First-principles data

SnPbO$_2$ [P4mm]; r²SCAN+rVV10 (remark: doubtful: it includes the strain energy of another functional's geometry); ΔE$_f$: -1.39 eV/atom
C54 titanium digermanide [Fddd]; DFT-PBE; calculated band-gap energy: 0.00 eV; vs experimental value: band gap 0 eV (metallic, no gap)
Mn3AlC [Pm-3m], spins ferromagnetic; WC; net magnetization: 0.73 Bohr magnetons per atom; vs experimental value: Mn3AlC (Pm-3m): saturation moment per atom 0.726 μB (powder, 77 K, Faraday balance)
Ag$_3$RbO$_2$ [P$\bar{3}$m1]; DFT-PBE; calculated E$_g$ (direct): 1.398 eV
CsYO2 [P4mm]; MACE-MPA-0 (machine-learned potential); volume: 24.1 Å³/atom
B2 cobalt aluminide; DFT-PBEsol; C44: 152.2 GPa; isotropic Poisson ratio (VRH): 0.246; longitudinal sound velocity v$_l$ (polycrystalline): 7.454 km s⁻¹; polycrystalline transverse sound velocity: 4.326 km s⁻¹; Debye characteristic temperature from elastic data: 637.9 K; vs experimental value: Debye temperature 630 K (calorimetric, adiabatic low-temperature calorimetry)
Ga$_2$InN$_3$ [Imm2]; PBEsol+D3(BJ); volume: 12.6 Å³/atom
high quartz (silicon dioxide), uniaxial strain ∥ [0001]: -0.5%; non-SCC DFTB (tight binding); volume: 13.0 Å³/atom; vs experimental value: unstrained SiO2 (P6222): volume 13.23 Å³/atom (diffraction)
ordered In$_{0.25}$Ga$_{0.75}$P [Cm]; revPBE; volume: 23.0 Å³/atom
FeMnBr$_6$ [R3], under biaxial strain of +3.6% in the (0001) plane; DFT-r2SCAN; net magnetization: 0.12 Bohr magnetons per atom
WPI [P$\bar{6}$m2]; DFT (LDA) (remark: doubtful: it includes the strain energy of another functional's geometry); ΔE$_f$: 0.10 eV/atom
Os$_2$LiCs$_2$O$_6$ [R$\bar{3}$]; DFT-PBE; net magnetization: 0.05 Bohr magnetons per atom
Cu$_2$Ni [Fm$\bar{3}$m], keeping the NiPt$_2$ lattice; DFT-PBEsol (remark: without LO-TO splitting); top zone-centre optical mode: 200 cm^-1
In3Sc2N5 [R-3m], on the lattice of Lu3Sc2N5; DFT-PBEsol; calculated band-gap energy: 1.23 eV
Mo3Pd [Pm-3m]; SCAN; density of electronic states g(E) within roughly 0.2 eV on either side of the Fermi level: 0.754 states/eV per atom
Zn3Au3GaSb [R3m]; DFT-PBE; theoretical density: 10.74 g cm⁻³; mean nearest-neighbour distance: 2.678 Å; unit-cell parameter a: 4.319 Å; c-axis lattice parameter: 28.09 Å; average Zn-site bond length (first coordination sphere): 2.990 Å